compound  symmetry  theory  remark  result  experiment
Nb3MgBi6O18  P1  r²SCAN  -  O 2p orbital occupancy per atom 4.9; occupied O 2p band center relative to the valence band maximum -2.59 eV  -
Mo5V  Cmmm  r²SCAN  -  unscreened intraband plasma energy 7.28 eV; lowest principal unscreened plasma frequency 7.03 eV; lowest bulk plasmon energy 11.22 eV; −Re(ε)/Im(ε) at a wavelength of 633 nm 0.02; solar absorptance at zero transmittance 34 %; daylight transmission at 10 nm thickness 14 %  -
SnIn5La2  Pbam  r²SCAN  -  unscreened intraband plasma energy 4.91 eV; lowest principal unscreened plasma frequency 4.77 eV; lowest bulk plasmon energy 12.08 eV; −Re(ε)/Im(ε) at a wavelength of 633 nm 0.81; solar absorptance at zero transmittance 27 %; daylight transmission at 10 nm thickness 22 %  -
VCe3Tl3Se8  R-3m  r²SCAN+rVV10  -  Drude plasma frequency 0.12 eV; root mean square (RMS) electron velocity on the Fermi surface 0.11 ×10⁵ m/s; λ × ρ0 476 ×10⁻¹⁶ Ω m²; lowest plasma frequency ωp 0.05 eV; plasma frequency along the direction where it is highest 0.14 eV; ρ0λ along the best axis 352 ×10⁻¹⁶ Ω m²  -
Hg3NaCs4F12  Im-3m  r²SCAN  -  DOS at EF 0.27 per eV per atom  -
BaCu2S2  I41/amd  r²SCAN  -  EFG Vzz (Ba) 1.83 ×10²¹ V/m²; EFG asymmetry (Ba) 0.00; magnitude of the Ba quadrupole coupling constant 10.4 MHz; highest Ba NQR frequency 5.22 MHz; EFG Vzz (Cu) -10.5 ×10²¹ V/m²; EFG asymmetry (Cu) 0.14  -
AmCsTe4  P4/nbm  r²SCAN+rVV10  -  heat of formation -1.0 eV atom⁻¹  -
Rh3Ti5  P4/mmm  r²SCAN  -  stiffness matrix element C11 248 GPa; stiffness matrix element C12 153 GPa; stiffness matrix element C13 141 GPa; stiffness matrix element C33 237 GPa; stiffness matrix element C44 82.9 GPa; stiffness matrix element C66 79.9 GPa  -
Mg3Sc2Y3  Immm  r²SCAN  -  volume 27 A^3/atom  -
Nd3Ni6Si2  Im-3m  r²SCAN  metallic, and in good metals electrons carry most of the heat  bulk modulus divided by modulus of rigidity 1.88; longitudinal sound velocity 4.95 km s⁻¹; shear wave velocity 2.76 km s⁻¹; mean acoustic wave velocity 3.07 km s⁻¹; Debye temperature θD 363 K; glass limit of κ_lat 0.92 W/mK  -
PdCu5Ge2  Pbam  r²SCAN  -  hyperbolic bandwidth 0.00 eV; mean interband ε″ (800–2500 nm) 36  -
HgGeWO6  P312  r²SCAN shifted to the HSE06 gap  -  photon energy hν at the 1 per micron onset of direct absorption 3.72 eV; theoretical absorption edge offset above Eg 0.65 eV; photon energy hν at the 10 per micron onset of direct absorption 4.15 eV; coefficient of direct absorption for 589 nm light 0.00 per μm; ideal solar conversion efficiency of a 0.5 micron thick PV cell without phonon-assisted absorption 0.5 %  -
Ca3InBi2N  Immm  r²SCAN+rVV10  -  lightness in the CIE L*a*b* color space 69; a* coordinate in CIELAB color space -1; CIE b* -10; C* (CIELAB color) 10  -
Cr2LaC2  I4/mmm  r²SCAN  -  net magnetization 0.0 μB per atom  -
SrCaAg  C2/m  r²SCAN  -  heat of formation -0.2 eV atom⁻¹  -
K5H3S5O14  C2/m  r²SCAN shifted to the HSE06 gap  -  photon energy hν at the 1 per micron onset of direct absorption 5.24 eV; theoretical absorption edge offset above Eg 0.03 eV; photon energy hν at the 10 per micron onset of direct absorption 5.24 eV; coefficient of direct absorption for 589 nm light 0.00 per μm; ideal solar conversion efficiency of a 0.5 micron thick PV cell without phonon-assisted absorption 0.0 %  -
Ni2Mg  P6_3/mmc  r²SCAN  -  net magnetization 0.2 μB per atom  -
3R-RhAgO2  -  GW (G₀W₀@r²SCAN)  -  theoretical Eg (direct) 1.66 eV; quasiparticle residue at the top of the valence band 0.71; Z factor at the conduction band edge 0.76; theoretical Eg (with SOC) 1.47 eV; theoretical lowest direct energy gap with spin–orbit effects 1.66 eV  optical gap = 1.7 eV (the onset of absorption, at an unstated temperature, by diffuse reflectance, on a powder in KBr)
Cu3PSe4  I-42m  r²SCAN  -  effective mass of holes in the a–b plane 0.60 m0; hole eff. mass (c direction) 0.46 m0  -
RbAuF2  P63/mmc  r²SCAN  -  ΔE_hull 105 meV/atom; atomisation energy per atom 3.31 eV atom⁻¹; mass per unit volume 5.15 g/cm³; ΔEf with SOC -1.817 eV atom⁻¹  -
Al3HfSc4  P4/mmm  r²SCAN  metallic, and in good metals electrons carry most of the heat  bulk modulus divided by modulus of rigidity 1.77; longitudinal sound velocity 5.65 km s⁻¹; shear wave velocity 3.21 km s⁻¹; mean acoustic wave velocity 3.56 km s⁻¹; Debye temperature θD 389 K; glass limit of κ_lat 0.90 W/mK  -
CaCu3Ga2Ru2O12  Pn-3  r²SCAN+U  -  local magnetic moment on Cu -0.62 Bohr magnetons; local magnetic moment on Ru 1.48 Bohr magnetons; local magnetic moment on O 0.06 Bohr magnetons  -
V2NiO6  P4_2/mnm  r²SCAN+U  -  splitting between the top valence band and the next same-spin band 0.00 eV  -
Ba2Pd2In  Fdd2  r²SCAN  -  volume-normalized absorption cross section of a small nanosphere in water (400–700 nm) 26 μm²/μm³; volume-normalized absorption cross section of a small nanosphere in water (700–1350 nm) 6.0 μm²/μm³  -